First-principles data

[HSE12s+SOC] Cd6HgSe7 (R3m): calculated largest energy gap near the Fermi level = 0.983 eV, calculated gap between the highest occupied and lowest unoccupied levels = 0.983 eV
[r2SCANh] manganese(II) selenate (Pnma) (remark: not the ground state): calculated largest energy gap near the Fermi level = 2.624 eV, calculated gap between the highest occupied and lowest unoccupied levels = 2.624 eV, highest spin moment of any atom = 4.607 Bohr magnetons [measured: ordered moment = 4.95 μB (β, ZnSO4 type, for Mn, 5 K, neutron diffraction)]
[r2SCAN+rVV10] LiMgBN2 (I-4m2): calculated largest energy gap near the Fermi level = 2.852 eV, calculated gap between the highest occupied and lowest unoccupied levels = 2.852 eV
[DFT-HSE06] Cs2MnF2Cl4 (I4/mmm): calculated largest energy gap near the Fermi level = 1.957 eV, calculated gap between the highest occupied and lowest unoccupied levels = 1.957 eV, highest spin moment of any atom = 2.850 Bohr magnetons
[DFT-HSE06] RbZn2BO3Br2 (R32), Se-on-Br substitution, 1-in-8 replacement: calculated largest energy gap near the Fermi level = 2.788 eV, calculated gap between the highest occupied and lowest unoccupied levels = 1.367 eV, net magnetic moment of the simulation cell (spin only) = 1 Bohr magnetons, highest spin moment of any atom = 0.531 Bohr magnetons [measured: undoped RbZn2BO3Br2 (R32): optical gap = 5.79 eV (UV absorption edge)]
[DFT-r2SCAN] Nb3Sb2Te5 (I-43m), Ti-on-Nb substitution, 1-in-12 replacement: calculated largest energy gap near the Fermi level = 0.944 eV, calculated gap between the highest occupied and lowest unoccupied levels = 0.000 eV
[DFT-PBEsol] Ba3Ti2PbO9 (barium titanium lead oxide) (Amm2), neutral Ba vacancy (site 2 of 2), calculated in a cell of 30 atoms: calculated largest energy gap near the Fermi level = 0.661 eV, calculated gap between the highest occupied and lowest unoccupied levels = 0.000 eV
[DFT-HSE06] Cs2AuBi intermetallic (Cmcm): calculated largest energy gap near the Fermi level = 1.344 eV, calculated gap between the highest occupied and lowest unoccupied levels = 1.344 eV
[r2SCAN+D3(BJ)] ZrGe5N8 (I-4), neutral N vacancy (next to 3 Ge), calculated in a cell of 28 atoms: calculated largest energy gap near the Fermi level = 0.530 eV, calculated gap between the highest occupied and lowest unoccupied levels = 0.043 eV
[r2SCANh] Cs2GeI4 (I4/mmm), neutral antisite I on the Ge sublattice, calculated in a cell of 35 atoms: calculated largest energy gap near the Fermi level = 1.800 eV, highest spin moment of any atom = 0.893 Bohr magnetons
[DFT-r2SCAN] Ag2CuVTe4 (P-42m): calculated largest energy gap near the Fermi level = 0.613 eV, calculated gap between the highest occupied and lowest unoccupied levels = 0.613 eV
[DSH] Mn2SCl2 (C2/m): calculated largest energy gap near the Fermi level = 5.176 eV, calculated gap between the highest occupied and lowest unoccupied levels = 5.176 eV, highest spin moment of any atom = 4.648 Bohr magnetons
[PBEsol+D3(BJ)] Al3PSb2 (P3m1), neutral Al vacancy (site 2 of 6), calculated in a cell of 36 atoms: calculated largest energy gap near the Fermi level = 0.245 eV, calculated gap between the highest occupied and lowest unoccupied levels = 0.000 eV
[DFT-HSE06] ordered In0.5Ga0.5Sb (Pmn21), Al-on-In substitution (site 2 of 2), 1-in-8 replacement: calculated largest energy gap near the Fermi level = 0.502 eV, calculated gap between the highest occupied and lowest unoccupied levels = 0.502 eV [measured: undoped In0.5Ga0.5Sb (alloy, F-43m): band gap = 0.34 eV]
[TASK] ordered In0.25Al0.75N (P21), neutral antisite Al on the In sublattice, calculated in a cell of 32 atoms: calculated largest energy gap near the Fermi level = 4.069 eV, calculated gap between the highest occupied and lowest unoccupied levels = 4.069 eV
[DFT-HSE06] MgCd5Te6 (magnesium cadmium telluride) (R3), neutral Te vacancy (site 1 of 4), calculated in a cell of 24 atoms: calculated largest energy gap near the Fermi level = 1.688 eV, calculated gap between the highest occupied and lowest unoccupied levels = 1.688 eV
[DFT-HSE06] Ni2Mn3O8 (nickel manganese oxide) (C2/m), Sb-on-Ni substitution, 1-in-8 replacement (remark: doubtful): calculated largest energy gap near the Fermi level = 1.142 eV
[optPBE-vdW] InGa3Se3S, Zn substituting for Ga (next to 1 In, 1 S and 2 Se) in a sheet, 1 in 12: calculated largest energy gap near the Fermi level = 1.134 eV, calculated gap between the highest occupied and lowest unoccupied levels = 0.130 eV
[mBJ] cinnabar-type mercury oxide, Sb-on-Hg substitution, 1-in-12 replacement: calculated largest energy gap near the Fermi level = 0.784 eV, calculated gap between the highest occupied and lowest unoccupied levels = 0.000 eV [measured: undoped HgO (montroydite, Pnma): band gap = 1.9 eV]
[HSE06+D3(BJ)] TiSn3S6Se2 (P3m1): calculated largest energy gap near the Fermi level = 1.023 eV, calculated gap between the highest occupied and lowest unoccupied levels = 1.023 eV
[DFT-HSE06] KLaIn2Cl6 (potassium lanthanum indium chloride) (R3), Se-on-Cl substitution (site 2 of 2), 1-in-18 replacement: calculated largest energy gap near the Fermi level = 2.196 eV, calculated gap between the highest occupied and lowest unoccupied levels = 0.980 eV, net magnetic moment of the simulation cell (spin only) = 1 Bohr magnetons, highest spin moment of any atom = 0.334 Bohr magnetons
[vdW-DF3-opt1] HfSe3 (P21/m), Ru substituting for Hf, 1 in 8: calculated largest energy gap near the Fermi level = 0.306 eV, calculated gap between the highest occupied and lowest unoccupied levels = 0.306 eV [measured: undoped HfSe3 (ZrSe3 type, P21/m): optical gap = 1.02 eV (diffuse reflectance spectroscopy)]
[DFT-HSE06] CsRbOsO4 (cesium rubidium osmium oxide) (I-4), Ca-on-Rb substitution, 1-in-4 replacement (remark: doubtful: the run may have ended in a false, metastable or unconverged electronic or spin state): calculated largest energy gap near the Fermi level = 1.902 eV, calculated gap between the highest occupied and lowest unoccupied levels = 0.402 eV
[DFT-HSE06] double perovskite Ba2InSbO6, Ga-on-In substitution, 1-in-4 replacement: calculated largest energy gap near the Fermi level = 2.415 eV, calculated gap between the highest occupied and lowest unoccupied levels = 2.415 eV